In4AlP5 (space group R3m) (on the lattice of In4AlAs5) was studied in GGA-PBE (remark: doubtful: the gap is so narrow that the bands may be crossed or inverted), where its computed band gap equals 0.14 eV. Measurements on Al0.2In0.8P (P63mc) find a band gap of 1.8 eV (nanostructure, 300 K, broad cathodoluminescence peak assigned to the shell).

Within GGA-PBEsol, Br2CsF (space group P4/mmm) is found to have a lowest optical phonon at the zone centre (negative if imaginary) of -34.28 cm⁻¹.

Within rVV10, CdSiSeTe2 (space group R3m) (-3.6% biaxial strain in the (0001) plane) is found to have a strain normal to the (0001) plane of 2.908 %.

cubic HfO2 was studied in r2SCAN+SOC, where its mean electron effective mass equals 0.87 m_e.